HSE run on ordered InSb0.75P0.25 in P-43m finished: computed VBM–CBM gap = 0.38 eV
HSE run on Mg2Zn3Sn6 in Cmcm finished: computed VBM–CBM gap = 0.00 eV
r²SCAN run on Ga1 O6 Y3 in Cmc2_1 finished: computed VBM–CBM gap = 4.42 eV [measured: band gap 5.49 eV (powder, UV-visible absorption)]
HSE run on beta-PtO2 in Pnnm finished: computed VBM–CBM gap = 2.05 eV [measured: PtO2 (P-3m1): band gap 1.8 eV (nanostructure, quoted from Jin et al.)]
r²SCAN run on V6FeNi in Pm-3 finished: computed VBM–CBM gap = 0.00 eV
r²SCAN run on Co3 S2 Sn2 in R-3m finished: computed VBM–CBM gap = 0.00 eV [measured: band gap 0 eV (a metal, no gap)]
HSE run on H1 K1 O8 P2 Zn2 in P-1 finished: computed VBM–CBM gap = 6.02 eV
r²SCAN run on antiperovskite Ce3AlN finished: computed VBM–CBM gap = 0.00 eV
G0W0 with spin-orbit coupling run on Ga4 In2 O9 in P-1 finished: computed VBM–CBM gap = 4.20 eV
HSE run on Ta3NbV4O20 in Pm finished: computed VBM–CBM gap = 3.47 eV
r²SCAN run on SrMg2N2 in P-3m1 finished: computed VBM–CBM gap = 2.42 eV
r²SCAN run on Fe2NiB in I-4 finished: computed VBM–CBM gap = 0.00 eV
HSE run on monoclinic NaSbS2 in C2/c finished: computed VBM–CBM gap = 1.57 eV [measured: band gap 1.73 eV (monoclinic, powder, 300 K, UV-Vis diffuse reflectance)]
HSE run on Al1 Li1 S4 Sn1 in I-4 finished: computed VBM–CBM gap = 3.65 eV
HSE run on H2 K1 Na1 O2 in I4/mcm finished: computed VBM–CBM gap = 5.41 eV
HSE run on Ga4 Sb2 Sn1 Te1 in I-42m finished: computed VBM–CBM gap = 0.79 eV